First-principles data

Li3NHBr (R3m) was studied in r2SCAN, where its formation energy from the elements equals -0.94 eV/atom.

Within r2SCAN, LiYSe (R-3m) is found to have a formation energy from the elements of -1.33 eV/atom.

Ta4BC3 (Cmcm) was studied in r2SCAN+rVV10, where its formation energy from the elements equals -0.76 eV/atom.

Within PBEsol, LaCdZn (P-6m2) is found to have a formation energy from the elements of -0.33 eV/atom.

Lu2Te4O11 (C2/c) was studied in r2SCAN+rVV10, where its formation energy from the elements equals -2.03 eV/atom.

Within PBE, LiTi2H5 (P3m1) is found to have a formation energy from the elements of -0.40 eV/atom.

sillenite-type Bi12TiO20 was studied in r2SCAN, where its formation energy from the elements equals -1.49 eV/atom.

Within r2SCAN, YNiAl4Ge2 (R-3m) is found to have a formation energy from the elements of -0.56 eV/atom.

YPt (Cmcm) was studied in r2SCAN, where its formation energy from the elements equals -1.36 eV/atom. Measurements on YPt (phase not stated) find a formation enthalpy of -208 kJ/mol (298 K, high temperature calorimetry).

cubic BaOsO3 was studied in r2SCAN, where its formation energy from the elements equals -1.90 eV/atom.

Within r2SCAN, chalcopyrite ZnSiAs2 is found to have a formation energy from the elements of -0.28 eV/atom. Experiment gives it a formation enthalpy of -92.9 kJ/mol.

CsTlSe (P63mc) was studied in r2SCAN, where its formation energy from the elements equals -0.88 eV/atom.

Ba2BiPaO6 (P21/c) was studied in HSE06, where its formation energy from the elements equals -2.81 eV/atom.

NaVMoO6 (P3) (nonmagnetic calculation) was studied in r2SCAN, where its formation energy from the elements equals -2.29 eV/atom.

Within r2SCAN, Pd3Sb (Fm-3m) is found to have a formation energy from the elements of -0.37 eV/atom.

Within r2SCAN, TlCu2Se2 (I4/mmm) is found to have a formation energy from the elements of -0.32 eV/atom. Experiment gives it a formation enthalpy of -118.6 kJ/mol (298 K, EMF of cells with a Cu+ solid electrolyte).